First-principles data

According to GFN1-xTB (tight binding), titanium monosulphide (P4/nmm, #129) has a mean density of states in a window of roughly ±0.2 eV centred on E_F of 4.363 states/eV per atom, a mean Fermi velocity ⟨v_F⟩ of 0.643 10⁵ m/s, an elastic constant C11 of 95.63 GPa, an elastic constant C12 of 74.02 GPa, an elastic constant C13 of 86.82 GPa and an elastic constant C33 of 184.1 GPa.

According to PBE, RbYS2 (R-3m, #166) has a theoretical E_gap of 2.28 eV. In the lab, RbYS2 (R-3m) shows a band gap of 4.04 eV (doped, band edge in photoluminescence excitation).

According to MACE-MPA-0 (machine-learned potential), BaB2H2 (P-3m1, #164) (remark: without LO-TO splitting) has a maximum zone-center phonon frequency (no LO-TO splitting) of 2446 cm-1.

According to SCAN, rock-salt lead monoselenide ((111) biaxial strain, ε = -0.5%) has a theoretical E_gap of 0.49 eV. In the lab, unstrained PbSe (Fm-3m) shows a band gap of 0.28 eV (300 K, direct).

At the PBEsol level, rock-salt ScSb (Fm-3m) shows a lattice constant a of 5.809 Å, a crystal density of 5.650 g/cm³ and a mean nearest-neighbour (NN) spacing of 2.904 Å. In the lab, ScSb (Fm-3m) shows a = 5.86 Å (rock-salt).

At the PBEsol level, B2 caesium bromide shows a polycrystalline shear modulus in the Voigt-Reuss-Hill approximation of 9.53 GPa, a VRH Young's modulus of 23.83 GPa, an elastic constant C11 of 31.20 GPa, an elastic constant C12 of 8.25 GPa, an elastic constant C44 of 8.42 GPa and a maximum zone-centre phonon frequency ω_max of the modelled cell of 75.31 cm-1. As measured, it has a shear modulus of 8.9 GPa (polycrystal, 293 K, Hill average computed from single-crystal elastic constants), a Young's modulus of 22 GPa, a C11 of 31 GPa (cesium chloride, single crystal), a C12 of 8.4 GPa (single crystal, 293 K, ultrasonic) and a C44 of 7.56 GPa (single crystal, 300 K).

According to LDA, NbAu7 (Im-3m, #229) (remark: doubtful) has a mean density of states in a window of roughly ±0.4 eV centred on E_F of 0.980 states/eV per atom.

According to PBEsol, TiSi2C3 (I-4m2, #119) ((001) biaxial strain, ε = -1%) has an ε_zz (z normal to the (001) plane) of 0.838 %.

According to LDA, InAl2P2As (I-4m2, #119) has a transverse sound velocity v_t of the polycrystalline aggregate of 3.268 km s⁻¹ and an elastic Debye temperature θ_D of 385.8 K.

At the PBEsol level, NbRe (Cmme, #67) shows a crystal density of 14.54 g/cm³, a mean nearest-neighbour (NN) spacing of 2.694 Å, a lattice constant a of 3.139 Å, a lattice constant b of 4.503 Å, a cell length c of 9.021 Å and an average distance from the Re site to its 14 nearest neighbors of 2.900 Å. In experiments on Nb0.5Re0.5 (alloy, σ, P42/mnm), the density is 14.4 g/cm³.

According to HSE06@PBE, ZnTe (F-43m) (at 1 GPa) has a theoretical E_gap of 2.31 eV. Measurements on ZnTe (F-43m) at ambient pressure find a band gap of 2.26 eV (298 K).

According to PET-OMat-S (machine-learned potential), SiTi3N2 (Amm2, #38) (remark: without LO-TO splitting) has a maximum zone-center phonon frequency (no LO-TO splitting) of 662 cm-1.

At the PBEsol level, defect chalcopyrite cadmium selenogallate (I-4, #82) shows a reciprocal of the direction-averaged inverse hole effective mass of 0.273 mₑ.

According to r²SCAN, rock-salt MgSe (Fm-3m) (-1.5% uniaxial strain along [110]) has a reciprocal of the direction-averaged inverse hole effective mass of 0.400 mₑ, an E_strain of 1.735 meV/atom and a uniaxial tensile stress (negative in compression) of -1.814 GPa.

According to PBEsol, titanium (P6/mmm, #191) has a frequency of the lowest Γ-point optical mode (negative values denote imaginary frequencies) of 139.1 cm-1, a basal-plane resistivity due to electron-phonon scattering at 300 K of 51.08 uOhm cm, a ρ_c (phonon-limited, 300 K) of 50.26 uOhm cm, an electron-phonon interaction constant lambda of 0.470 and an electron mean free path at 300 K of 3.213 nm. In experiments on Ti (P63/mmc), the electron–phonon coupling constant is 0.38 (by McMillan's formula, from Tc and Debye temperature, mu* = 0.13). In experiments on Ti (hexagonal, P63/mmc), the resistivity is 48 μΩ cm (single crystal, along c, 298 K). In experiments on Ti (α, hexagonal close-packed, P63/mmc), the resistivity is 45.35 μΩ cm (single crystal, in the basal plane, 298 K).

At the PBEsol level, calcite-type magnesium carbonate (at 9 GPa) shows a cell volume per atom of 8.7 Å^3/atom. Experimentally, MgCO3 (R-3c) at ambient pressure has a volume of 9.30 Å³/atom (diffraction).